orthorhombic Ti<sub>2</sub>SiGe (Pmmm), -3% strain along [001], no Poisson relaxation | MACE-MPA-0 (machine-learned potential) | energy difference ΔE with respect to the unstrained lattice 4.772 meV atom⁻¹ | uniaxial stress σ (positive in tension) -3.348 GPa
monoclinic Ba<sub>2</sub>BiPbO<sub>6</sub> (C2/m) | revPBE | electronic density of states near the Fermi level (within about 0.2 eV) 0.116 states/eV per atom
orthorhombic PbSiO<sub>4</sub> (Cmmm) | SevenNet-0+D3(BJ) (machine-learned potential) | mean atomic volume 11 Å^3/atom
trigonal MgZn<sub>2</sub>Te<sub>3</sub> (P3m1), +1.6% biaxial strain parallel to (11-20) | PET-OMat-S (machine-learned potential) | mean atomic volume 32 Å^3/atom
tetragonal ZnSnO<sub>2</sub> (P4mm) | GW (G₀W₀@PBE) | calculated band gap 2.4 eV
tetragonal CdHgTe<sub>2</sub> (P-4m2) | DFT (PBEsol) | calculated band gap 0.0 eV
tetragonal La<sub>2</sub>ScAlO<sub>6</sub> (P4/mmm) | HSE03 | calculated band gap 4.0 eV
monoclinic YScAl<sub>2</sub>N<sub>4</sub> (C2/m) | DFT (PBEsol) | static k value 36
orthorhombic disilicon dinitride oxide (Cmc2<sub>1</sub>), +3.6% biaxial strain parallel to (010) | DFT (PBEsol) | static k value 6 [experiment: Si2N2O (Cmc21): static permittivity 6.1 (ceramic, sintered with lithium oxide additive)]
GeSi3O8 (C2), +1% biaxial strain in the (001) plane | RPBE | calculated band gap 4.8 eV
anatase titanium(IV) oxide (I4<sub>1</sub>/amd), at a pressure of 9 GPa | DFT (PBEsol) | directionally averaged hole effective mass (harmonic mean) 1.374 m0 [experiment: TiO2 (anatase, I41/amd) at ambient pressure: hole mass 0.8 m_e]
LiZnAuSn (F-43m), at 4.5 GPa | optB86b-vdW | mean atomic volume 17 Å^3/atom
tetragonal SrZrO3 (I4/mcm), -3% uniaxial strain along [110] | r2SCAN meta-GGA | energy difference ΔE with respect to the unstrained lattice 10.36 meV atom⁻¹ | uniaxial stress σ (positive in tension) -8.081 GPa
orthorhombic Pb<sub>2</sub>BiTaO<sub>6</sub> (Pmm2) | rev-vdW-DF2 (remark: doubtful) | directionally averaged hole effective mass (harmonic mean) 1.391 m0
cubic Rb<sub>2</sub>BiNbO<sub>6</sub> (Fm-3m) | rSCAN | formation energy per atom -1.9 eV per atom
NbO2 (I4/mmm) | DFT (PBE) (remark: doubtful: it includes the strain energy of another functional's geometry) | formation energy per atom -2.5 eV per atom [experiment: NbO2 (I41/a): formation enthalpy -796.2 kJ/mol (298 K)]
Sb2Te3 (R-3m), at 2 GPa | PBE+D3(BJ) | mean atomic volume 30 Å^3/atom [experiment: Sb2Te3 (R-3m) at ambient pressure: volume 31.24 Å³/atom (diffraction)]
hexagonal RbCa<sub>4</sub>AsO<sub>3</sub> (P-6m2), +0.8% [0001] uniaxial strain | DFT (PBE) | min. optical phonon freq. at Γ (imag. as negative) -30.63 cm^-1 | direction-averaged optical dielectric constant 4.361 | isotropically averaged refractive index n(λ → ∞) 2.088
tetragonal HgMnTe<sub>2</sub> (P-4m2) | DFT-LDA | total magnetic moment per atom 0.0 μ_B/atom
SnSiC2 (P-4m2), -1.5% biaxial strain in the (110) plane | GW (G₀W₀@PBE) | calculated band gap 1.6 eV
monoclinic TaVO<sub>5</sub> (P2<sub>1</sub>/m), -1% [100] uniaxial strain | DFT (PBE) | calculated band gap 1.5 eV
orthorhombic Ta<sub>2</sub>WSi<sub>6</sub> (C222) | LAK | electronic density of states near the Fermi level (within about 0.2 eV) 0.251 states/eV per atom
tetragonal YIn<sub>4</sub>N<sub>5</sub> (I4/m) | DFT (PBEsol) | electron effective mass 0.09 m0
diamond-cubic germanium | DFT-LDA (remark: without LO-TO splitting) | highest optical phonon frequency at Γ 292 cm^-1 [experiment: highest zone-centre phonon 300.7 cm⁻¹ (diamond, single crystal, 298 K, Raman scattering)]